DFT results

Ge3Si7 (Imm2) (at 6 GPa) was studied in PBEsol0, where its computed minimum direct band gap equals 1.476 eV. B₃Al₂Sb₅ (I4̄m2) ((001) in-plane biaxial strain of +1%) was studied in DFT (PBEsol) (remark: doubtful: the gap is so narrow that the bands may be crossed or inverted), where its computed minimum direct band gap equals 0.050 eV. HgCdSTe (P2) ((100) in-plane biaxial strain of +3%) was studied in HSE06@PBE, where its computed minimum direct band gap equals 0.880 eV. ordered AlP₀.₅As₀.₅ (R3m) (+1.5% [0001] uniaxial strain) was studied in HSE06@PBE, where its computed minimum direct band gap equals 2.983 eV. ordered In₁.₅Ga₀.₅O₃ (R3) (strained +1.12% in shear between [0001] and [112̄0]) was studied in PBE0@PBE, where its computed minimum direct band gap equals 3.401 eV. A two-dimensional (2D) nanosheet of zirconium sulfide (ZrS₂) (uniaxial strain εxx = -1.5%, x ∥ shortest lattice vector) was studied in PBE0@PBE, where its computed minimum direct band gap equals 3.402 eV. Within GW (G0W0 from PBE), ordered GaP₀.₂₅As₀.₇₅ (P3m1) is found to have a computed minimum direct band gap of 1.168 eV. Measurements on GaP0.25As0.75 (alloy, F-43m) find a band gap of 1.72 eV (film, photoluminescence). lithium vanadium oxide (Li₃VO₄) (Pmn2₁) was studied in HSEsol, where its computed minimum direct band gap equals 5.636 eV. Measurements on it find an optical gap of 3.87 eV (single crystal, UV-visible transmission edge). Within GW (G0W0 from PBE), ordered In₀.₅Ga₀.₅Se (P6̄m2) is found to have a computed minimum direct band gap of 1.125 eV. galena (PbS) (Fm3̄m) was studied in HSE03, where its computed minimum direct band gap equals 0.597 eV. Measurements on it find a smallest direct gap of 0.41 eV (rocksalt, 300 K, direct). A two-dimensional (2D) nanosheet of BAs was studied in HSE06@PBE, where its computed minimum direct band gap equals 1.197 eV. LiI (Fm-3m) (at 2 GPa) was studied in GW (G0W0 from PBE), where its computed minimum direct band gap equals 6.262 eV. Measurements on LiI (Fm-3m) at ambient pressure find a band gap of 6.0 eV. Within r²SCAN0, gallium nitride (GaN) is found to have a computed minimum direct band gap of 4.222 eV. As measured, it has a band gap of 3.4 eV (wurtzite, at Γ). lithium tantalum niobium oxide (Li₂TaNbO₆) (R3) (uniaxial ε_[0001] = +3%, ε⊥ = 0) was studied in DFT (PBE), where its computed minimum direct band gap equals 3.523 eV. Within hybrid DFT (HSE06), a sheet of LiAlCl4 (on the lattice of LiGaCl4) is found to have a computed minimum direct band gap of 6.037 eV. SrHfO3 (Pnma) was studied in DFT (PBEsol), where its computed minimum direct band gap equals 4.216 eV. Experiment gives SrHfO3 (Pnma) a band gap of 6.1 eV (film, spectroscopic ellipsometry).